Calculated properties

PBEsol predicts that ordered Hg0.75Zn0.25S0.5Se0.5 in #156 has a c44 of 14.70 GPa, a Hill-averaged Poisson ratio of 0.370, an isotropic aggregate VP of 3.279 km/s, a vt (polycrystal) of 1.491 km/s and a θD^el of 169.9 K.
LDA predicts that Ba1 O5 Sr1 Y2 in #2 (P-1 order with 100% unlike pairs) has a harmonic mean of the directional hole effective masses of 1.371 m_e.
HSE06 predicts that Bi1 C2 La6 Sb1 in #225 has a theoretical energy gap of 0.0 eV.
rVV10 gives C1 S2 in #62 (at 1.5 GPa) a lowest optical phonon frequency at Γ (imaginary shown as negative) of 33.40 cm-1.
Experiment gives C10H10Cl2HgN6O2 (P-1) at ambient pressure a volume of 11.54 Å³/atom (298 K, diffraction). rVV10 predicts that C10H10Cl2HgN6O2 in P-1 (at 1 GPa) has a volume per atom of 10 A^3/atom.
HSE06 predicts that CrV3P4 in Pm (+1% biaxial strain in the (001) plane) has an electronic DOS in a window of about ±0.2 eV centered on the Fermi energy of 0.404 states/eV per atom, an E_strained − E_unstrained of 2.226 meV/atom and an average in-plane stress (tensile positive) of 2.707 GPa.
PBEsol gives Cr1 Pb1 S2 in #129 an electronic DOS in a window of about ±0.2 eV centered on the Fermi energy of 0.395 states/eV per atom, a spin polarisation near the Fermi level of -27.26 %, a max. atomic spin moment ms of 3.132 μB, a magneto-crystalline anisotropy energy (MAE) per volume (positive values favour an easy axis) of -0.043 MJ/m³ and a μ_orb of the most magnetic element of -0.019 μB.
r2SCAN gives Ba2Ag4In3Ga in P-4m2 (-1% uniaxial strain along [110]) a unit-cell parameter a of 4.787 Å, a unit cell dimension c of 11.44 Å, a density of 7.099 g/cm3, a nearest-neighbor distance averaged over all atoms of 2.959 Å, a smallest first-neighbour distance of barium of 3.631 Å and a maximum first-shell bond length around barium of 3.765 Å.
r2SCAN+rVV10 predicts that C6H3Cl3 in #15 (-2.4% biaxial strain in the (001) plane) has a volume per atom of 14 A^3/atom.
PBEsol+D3(BJ) gives SbGa2NAs2 in Imm2 an electronic DOS in a window of about ±0.2 eV centered on the Fermi energy of 0.307 states/eV per atom.
r2SCAN predicts that CrMoO6 in P4/mmm (on the lattice of WMoO6) has an electronic DOS in a window of about ±0.2 eV centered on the Fermi energy of 0.505 states/eV per atom and a max. atomic spin moment ms of 1.565 μB.
PET-OMat-S (machine-learned potential) predicts that Cu6 Fe2 Ni1 Sc3 in #166 has a volume per atom of 14 A^3/atom.
r2SCAN gives Ag2ZnSiSe2Te2 in C2 (-2% uniaxial strain along [100]) an E_strained − E_unstrained of 1.411 meV/atom and a uniaxial stress (tension positive) of -0.811 GPa.
PET-MAD-S 1.6 (machine-learned potential) gives ordered NaMg0.5Hg0.5F3 in #146 (R3 order with 46% unlike pairs) a formation energy per atom of -2.8 eV atom⁻¹.
r2SCAN predicts that LaNb2Al4 in I4/mmm has a lowest optical phonon frequency at Γ (imaginary shown as negative) of 118.8 cm-1.
PBEsol predicts that YCoZn4 in F-43m (at 7.5 GPa) has a harmonic mean of the directional hole effective masses of 0.196 m_e.